First-principles data

[HSE06] ordered Mg0.5Hg0.5Te (space group R3m): computed band gap = 0.98 eV
[r2SCAN] titanium silicide Ti8Si (space group I4/mmm): lowest optical phonon frequency at Γ = 138 cm⁻¹, ω_max(Γ) without LO-TO splitting = 305 cm⁻¹
[anisotropic Eliashberg theory in PBEsol] intermetallic RhHgTl3 (space group C2/m): anisotropic Eliashberg Tc = 1.2 K
[r²SCAN+U] Au3V2O8 (space group P-1): E_form = -1.21 eV atom⁻¹
[r2SCAN] strontium zinc oxide Sr2Zn3O5 (space group Immm), (011) facet: surface energy per unit area = 0.97 J/m2
[r²SCAN+U] CrP3O9 (space group Cc): K0 = 68 GPa
[r²SCAN+U] Sr2CoSi2O7 (space group P-421m): largest local moment = 2.51 Bohr magnetons, Js = 0.00 T, energy gain of the FM state over the most stable alternative spin configuration = -3 meV per magnetic atom [experimental value: ordered moment = 2.94 μB (single crystal, for Co, 2.3 K, single-crystal neutron diffraction), saturation moment per atom = 0.2917 μB (single crystal, in a saturating field, 2 K, high-field magnetization up to 32 T)]
[r²SCAN+U] CrGeO4 (space group Cmmm): net magnetization = 0.33 Bohr magnetons per atom
[r²SCAN+U] copper iron oxide Cu5FeO8 (space group F-43m): largest local moment = 3.72 Bohr magnetons, Js = 0.25 T, energy gain of the FM state over the most stable alternative spin configuration = -86 meV per magnetic atom
[r2SCAN] iron zirconium fluoride FeZrF6 (space group R-3), (01-12) facet: surface energy per unit area = 0.35 J/m2
[r2SCAN] Ta2Ni3Si (space group P63/mmc), (10-10) surface: surface energy per unit area = 2.89 J/m2
[r2SCAN] cobalt manganese oxide Co2Mn3O8 (space group Pmn21) (remark: without LO-TO splitting): highest-frequency Γ mode without LO–TO splitting = 696 cm⁻¹
[r2SCAN] barium strontium uranium oxide Ba2SrUO6 (space group R-3): E_form = -3.34 eV atom⁻¹ [experimental value: Ba2SrUO6 (perovskite type): formation enthalpy = -3257.3 kJ/mol, or -3.376 eV/atom (298.15 K, solution calorimetry)]
[r²SCANh] lead zirconium oxide PbZrO4 (space group I41/a): high-frequency dielectric constant ε∞ = 5.49, lowest optical phonon frequency at Γ = 27 cm⁻¹, highest phonon frequency at Γ with the non-analytical term correction = 684 cm⁻¹
[r2SCAN] intermetallic YMn8Fe4 (space group Cm): largest local moment = 3.58 Bohr magnetons, Js = 0.09 T, spin polarization ratio at the Fermi energy (absolute value) = 11 %, energy gain of the FM state over the most stable alternative spin configuration = -165 meV per magnetic atom
[r2SCAN] intermetallic Zr2FeNi6(021) surface (space group C2/m): work function φ = 4.13 eV
[Boltzmann equation in the hybrid HSE06] Cr2O(PO4) (space group C2/c): ratio of coherences' conductivity κC to total lattice thermal conductivity at room temperature (Boltzmann equation, HSE06) = 5.17 %, mean frequency-normalised phonon linewidth at room temperature from HSE06 Boltzmann transport = 1.52 %
[r2SCAN] LiAlGeTe4 (space group I-4): net magnetization = 0.00 Bohr magnetons per atom
[r2SCAN] intermetallic TiNbGa (space group P63/mmc): mean atomic volume = 16.2 Å³/atom
[r2SCAN] intermetallic La2IrCu(20-1) surface (space group P21/m): work function φ = 2.52 eV
[Kwant, on bands from HSE06 with spin-orbit coupling] cesium lead oxide Cs2PbO2 (space group P-1) (remark: or less): peak forward tunneling current density = -6 log₁₀ of A/cm²
[an optimally tuned hybrid with spin-orbit coupling] Ga3SiCN3 (space group Pm): computed band gap = 4.23 eV
[r2SCAN] magnesium copper arsenide MgCuAs (space group P4/nmm): E_form = -0.43 eV atom⁻¹
[r2SCAN] intermetallic Mg5FeRh6 (space group Immm): K0 = 138 GPa
[r²SCAN+rVV10 with independent particles and HSE06's gap] Cu2MgSiTe4 (space group I-42m): polarization-dependent absorption edge shift = 0.00 eV, ε∞ (IPA) = 8.64, theoretical maximum solar cell efficiency for a film 500 nm thick = 26.1 %, absorption coefficient at 589 nm = 6.98 per μm
[HSE06] Ga2GeTe (space group P-4m2): computed band gap = 0.95 eV
[r²SCAN+rVV10] antifluorite lithium telluride: computed band gap = 2.86 eV
[r²SCAN+U] grattarolaite (Fe3O3(PO4)) (space group R3m): computed band gap = 2.76 eV
[r²SCAN+rVV10] In4(P2S6)3 (space group P21/c): crystal density = 3.23 g/cc, energy above the convex hull of competing phases = -48 meV atom⁻¹, atomisation energy per atom = 3.61 eV atom⁻¹ [experimental value: density = 3.24 g/cm³ (low-temperature monoclinic, single crystal)]
[r2SCAN] BeCdGe2As4 (space group I-4): mean atomic volume = 22.4 Å³/atom
[r2SCAN] intermetallic CaZr2Ir2(114) surface (space group I4/mmm): work function φ = 3.33 eV
[r²SCAN with independent particles and r²SCANh's gap, where absorption reaches 1 per μm] tetragonal spinel lithium zinc niobate (space group P4322), gap: own, wavelength: 589, thickness: 500 (remark: by direct transitions alone, 0.19 eV above the indirect gap): E(α = 1 μm⁻¹) = 4.55 eV